Calculated properties

Experimentally, Mg0.5Zn0.5O (alloy) has a band gap of 4.5 eV (film). r²SCAN0 predicts that MgZnO2 in P3m1 has a calculated largest E_g near the Fermi energy of 4.423 eV and a calculated energy gap between occupied and unoccupied states of 4.423 eV.
PBE predicts that a neutral O-site vacancy (site 6 of 6) in ordered Hf0.25Zr0.75O2 in Pmm2, no. 25 (simulation box of 24 atoms) has a calculated largest E_g near the Fermi energy of 2.540 eV and a calculated energy gap between occupied and unoccupied states of 1.026 eV.
PBE+D4 gives N substituting for O in LaOH in P4/nmm (6.25% N) a calculated largest E_g near the Fermi energy of 1.729 eV and a calculated energy gap between occupied and unoccupied states of 0.328 eV.
PBEsol gives a P substitutional on C (next to 1 Si and 3 Ti) in TiSiC2 in P3m1, no. 156 (-1.5% biaxial strain in the (0001) plane (indexed on the ordered cell), 1 in 16) (remark: doubtful: the moment doesn't fit the electron count, so bands are partly filled on this k-mesh) a calculated largest E_g near the Fermi energy of 0.794 eV and a calculated energy gap between occupied and unoccupied states of 0.000 eV.
HSE06@PBE gives a neutral Sb-on-Ga antisite in ordered Ga0.5Al0.5Sb in R3m, no. 160 (simulation box of 28 atoms) (remark: doubtful: the k-mesh, or the interpolation on it, may be too coarse) a calculated largest E_g near the Fermi energy of 0.561 eV and a calculated energy gap between occupied and unoccupied states of 0.561 eV.
When undoped Ta2O5 (phase not stated) is measured, the band gap is 4.0 eV (approximate). PBE gives a neutral Ta-site vacancy in Ta2O5 in C2/m, no. 12 (simulation box of 28 atoms) a calculated largest E_g near the Fermi energy of 1.808 eV and a calculated energy gap between occupied and unoccupied states of 0.307 eV.
Experiment gives YNbO4 (C2/c) a band gap of 4.56 eV (monoclinic fergusonite, powder, 300 K, diffuse reflectance). r²SCAN+rVV10 gives M-YNbO4 a calculated largest E_g near the Fermi energy of 4.119 eV and a calculated energy gap between occupied and unoccupied states of 4.119 eV.
PBEsol gives a Sb substitutional on Ge (site 1 of 3) in ordered Ge0.375Si0.625 in Pmm2, no. 25 (substituted fraction x = 1/12) a calculated largest E_g near the Fermi energy of 0.328 eV and a calculated energy gap between occupied and unoccupied states of 0.000 eV.